Computed values

first-order quasi-harmonic phonons in HSE06 (with r2SCAN's k-mesh correction) predicts that orthorhombic lanthanum yttrium oxide in Pnma has a volume at 300 K with vibrations by HSE06 of 15.32 Å³ per atom and a share of the positive part of the expansion at 300 K that modes with a negative Grüneisen parameter cancel, by HSE06 of 0.00 %.

Measurements on CuAlO2 (R-3m) find a volume of 10.04 Å³/atom (diffraction). first-order quasi-harmonic phonons in HSE06 (with r2SCAN's k-mesh correction) gives 3R-copper aluminum oxide a volume at 300 K with vibrations by HSE06 of 10.08 Å³ per atom and a share of the positive part of the expansion at 300 K that modes with a negative Grüneisen parameter cancel, by HSE06 of 0.00 %.

In experiments on AlBO3 (R-3c), the volume is 7.91 Å³/atom (diffraction). first-order quasi-harmonic phonons in HSE06 (with r2SCAN's k-mesh correction) gives calcite-type aluminum orthoborate in R-3c a volume at 300 K with vibrations by HSE06 of 7.98 Å³ per atom and a share of the positive part of the expansion at 300 K that modes with a negative Grüneisen parameter cancel, by HSE06 of 0.00 %.

hybrid HSE06, at 300 K with vibrations gives CrZrV2O6 in R3 a volume at 300 K with vibrations by HSE06 of 10.82 Å³ per atom.

Measurements on Zn2SiO4 (R-3) find a volume of 12.52 Å³/atom (diffraction). first-order quasi-harmonic phonons in HSE06 (with r2SCAN's k-mesh correction) gives Zn2SiO4 in R-3 a volume at 300 K with vibrations by HSE06 of 12.61 Å³ per atom and a share of the positive part of the expansion at 300 K that modes with a negative Grüneisen parameter cancel, by HSE06 of 59 %.

When NiAl (Pm-3m) is measured, the volume is 11.96 Å³/atom (diffraction). first-order quasi-harmonic phonons in HSE06 (with r2SCAN's k-mesh correction) predicts that B2 NiAl in Pm-3m has a volume at 300 K with vibrations by HSE06 of 11.93 Å³ per atom and a share of the positive part of the expansion at 300 K that modes with a negative Grüneisen parameter cancel, by HSE06 of 0.00 %.

first-order quasi-harmonic phonons in HSE06 (with r2SCAN's k-mesh correction) predicts that praseodymium borate in C2/c has a volume at 300 K with vibrations by HSE06 of 12.36 Å³ per atom and a share of the positive part of the expansion at 300 K that modes with a negative Grüneisen parameter cancel, by HSE06 of 0.00 %.

Experiment gives Cu (Fm-3m) a volume of 11.79 Å³/atom (293 K, diffraction). first-order quasi-harmonic phonons in HSE06 (with r2SCAN's k-mesh correction) gives Cu in Fm-3m a volume at 300 K with vibrations by HSE06 of 12.20 Å³ per atom and a share of the positive part of the expansion at 300 K that modes with a negative Grüneisen parameter cancel, by HSE06 of 0.00 %.

first-order quasi-harmonic phonons in HSE06 (with r2SCAN's k-mesh correction) gives La2YSi6N11 in P4bm a volume at 300 K with vibrations by HSE06 of 12.36 Å³ per atom and a share of the positive part of the expansion at 300 K that modes with a negative Grüneisen parameter cancel, by HSE06 of 4 %.